We ran r²SCAN on a sheet of MnPtS4 (space group P2/m) (2 layers) and found that its conduction band minimum below the vacuum level is 5.53 eV.
When the (10$\bar{1}$0) facet of WTeO$_{6}$ (space group #148) (7.3 Å film) is calculated with PBEsol, the surface formation energy is 0.95 J/m².
We ran rVV10 on a neutral Se vacancy (site 2 of 3) in TaMoSe3Te (space group P3m1) (24-atom cell) and found that its mean outward displacement of first-shell atoms from the defect site is -0.035 Å and its displacement d$_{max}$ of the most displaced host atom is 0.040 Å.
We ran PBEsol+D3 on Mg$_{3}$P$_{2}$ (space group #164) (remark: doubtful: it includes the strain energy of another functional's geometry) and found that its heat of formation is -0.67 eV/atom. In experiments on Mg3P2 (Ia-3), the formation enthalpy is -464.42 kJ/mol (298 K).
When Ni4BiAs3P4 (space group P1) is calculated with r²SCAN (remark: doubtful: it includes the strain energy of another functional's geometry), the energy of mixing ΔE$_{mix}$ (reference states: NiAsP and NiBiP, both in space group Pca21) is 40.05 meV per atom.
When the (100) facet of La$_{2}$Sb (space group #139) (4.7 Å film) is calculated with PBE, the surface formation energy is 0.78 J/m².
When the (001) surface of PdSe2 (space group Pa-3) (9.5 Å film) is calculated with r²SCAN, the E$_{vac}$ − E$_{F}$ is 4.96 eV. When PdSe2 (puckered pentagonal layered, Pbca) is measured, the work function is 4.88 eV (film, 20 layers, Kelvin probe force microscopy).
When Mo$_{\mathrm{Ta}}$ (site 1 of 2) in Ta$_{2}$AgLiO$_{6}$ (space group #146) (1 in 8) is calculated with PBEsol, the length of lattice vector a is 5.336 Å, the c is 13.83 Å, the average of the 6 shortest interatomic distances from the doping site is 1.952 Å and the volume change per atom is -0.445 %.
When the (100) facet of RuWO$_{4}$ (space group #113) (7.1 Å film) is calculated with PBEsol, the ionization potential is 5.69 eV.
When the (100) facet of MnMgGe (space group #129) (3.9 Å film) is calculated with vdW-DF-C09, the magnetization M is 1.10 Bohr magnetons per atom.
When the (100) facet of Cu$_{2}$As (space group #129) (9.6 Å film) is calculated with PBE, the average DOS within approximately ±0.2 eV of the Fermi level is 0.326 states/eV per atom.
We ran r²SCAN on the (100) facet of beta-Sn (14.8 Å film) and found that its theoretical VBM–CBM gap is 0.00 eV. As measured, bulk Sn (I41/amd) has a band gap of 0 eV (a metal, no gap).
We ran PBE on zinc blende AlAs and found that its length of lattice vector a is 5.736 Å. Experiment gives AlAs (F-43m) a = 5.662 Å (cubic).
When ordered Sn$_{0.25}$Si$_{0.75}$O$_{2}$ (space group #10) is calculated with PBE, the theoretical VBM–CBM gap is 2.72 eV.
We ran PBE on the (001) surface of Pt2Mo-type VNi2 (space group Immm) (7.5 Å film) and found that its average DOS within approximately ±0.2 eV of the Fermi level is 1.464 states/eV per atom.
We ran PBEsol+U on Sb$_{2}$FeGaO$_{6}$ (space group #146) and found that its largest local spin magnetic moment μ$_{spin}$ is 4.171 μB.
We ran r2SCAN+D3(BJ) on the (010) facet of ordered Cd$_{0.6}$Zn$_{0.4}$S (space group #8) (4.0 Å film) (remark: doubtful: it includes the strain energy of another functional's geometry) and found that its surface formation energy is 0.50 J/m².
When B$_{3}$P$_{2}$N (space group #36) is calculated with r²SCAN, the hole effective mass (harmonic mean over directions) is 0.536 m0.
We ran WC on the (100) facet of rutile (TiO$_{2}$) (11.5 Å film) and found that its ionization potential is 7.60 eV. Experiment gives TiO2 (P42/mnm) an ionisation energy of 8 eV ((110) face).
When the (110) facet of 3C-SiC (10.8 Å film, hydrogen-capped) is calculated with r²SCAN, the conduction band minimum below the vacuum level is 3.07 eV.
We ran PBEsol on ordered GaP$_{0.5}$As$_{0.5}$ (space group #156) and found that its V/N is 21.8 Å³ per atom.
We ran r²SCAN on K2BiPb3 (space group R-3m) and found that its V/N is 35.6 Å³ per atom.
When a two-dimensional (2D) nanosheet of WSSe (space group #160) (2 layers) is calculated with PBE+D3(BJ), the cleavage energy is 0.63 J/m².
We ran r²SCAN on Au$_{\mathrm{In}}$ (q = 0) in In$_{2}$Au$_{4}$Rb (space group #140) (28-atom cell) and found that its average DOS within approximately ±0.4 eV of the Fermi level is 0.288 states/eV per atom.